Simulation summary

| compound | symmetry | case | theory | remark | result | lab value |
|---|---|---|---|---|---|---|
| ordered InP0.5As0.25Sb0.25 | R3m | neutral phosphorus vacancy (site 2 of 2), 32-atom host supercell, chemical potentials taken from the elemental phases | GGA-PBEsol | doubtful | defect formation energy 1.5 eV | - |
| Mg5Pb | P-62m | Sn substituting for Mg (next to 10 Mg and 2 Pb), 1 in 30 | r²SCAN | - | density of states within about 0.4 eV of the Fermi level 0.390 states/eV per atom | - |
| Al2BN3 | - | two-dimensional structure | GGA-PBEsol | doubtful: the cell and its end members may not have kept one structure | energy of mixing from BN and AlN as such sheets 105.0 meV/atom | - |
| stannite Cu2CdSnSe4 | - | neutral tin vacancy, 32-atom host supercell, chemical potentials taken from the elemental phases | PET-OMat-S (machine-learned potential) | - | defect formation energy 2.8 eV | - |
| ordered ScTa0.5Nb0.5O4 | P2 | - | GGA-PBE | - | bulk modulus 172 GPa | - |
| NaKHCl | I-4m2 | - | RPBE | - | volume 26 Å³/atom | - |
| Hf2CuAl3 | Cm | (010) surface, 8.6 Å film | GGA-PBEsol | - | mean distance to the nearest neighbour 2.593 Å; distance between the film's outermost nuclei 6.801 Å; shortest distance between two atoms 2.394 Å | - |
| BaPtSi | - | slab cut parallel to the (001) plane, ca. 10 Å thick, in the ordered crystal's own setting, outermost Pt sites occupied by Ag | GGA-PBE | - | work function 2.9 eV | - |
| MnV3Fe4Co4Si4 | P-43m | - | PET-OMat-S (machine-learned potential) | - | transverse speed of sound in a polycrystal 3.711 km/s; elastic Debye temperature 552.3 K | - |
| Sc2GaAl3N6 (100) surface | C2/m | film 13.6 angstroms in thickness | GGA-PBE | - | ionization energy 3.8 eV | - |
| Co | Fm-3m | - | GGA-PBEsol | - | volume 10 Å³/atom | volume = 11.13 Å³/atom (diffraction) |
| ordered AgGa0.5Al0.5Se2 | I-4 | - | GGA-PBEsol | - | lattice constant a 5.923 Å; lattice constant c 11.08 Å | - |
| ordered Cd0.75Hg0.25Se | P-43m | - | Stillinger-Weber (force field) | - | shear modulus (Hill average) 27.80 GPa; Young's modulus (Hill average) 70.99 GPa; energy of mixing from HgSe and CdSe in the F-43m structure 0.082 meV/atom; Poisson's ratio (Hill average) 0.277; longitudinal speed of sound in a polycrystal 3.760 km/s; transverse speed of sound in a polycrystal 2.088 km/s | - |
| CuS2 | Pa-3 | - | GGA-PBE | - | density of states within about 0.4 eV of the Fermi level 0.492 states/eV per atom | - |
| InGa2N3 | Cm | - | GGA-PBEsol | - | volume 13 Å³/atom | - |
| monoclinic ZrO2 | P21/c | (010) surface, 7.9 Å film | MACE-MPA-0 (machine-learned potential) | - | surface energy 2.1 J/m2 | ZrO2 (monoclinic, P21/c): mean surface energy = 3.4 J/m² (surface enthalpy, anhydrous surface, averaged over facets, calorimetry on nanoparticles) |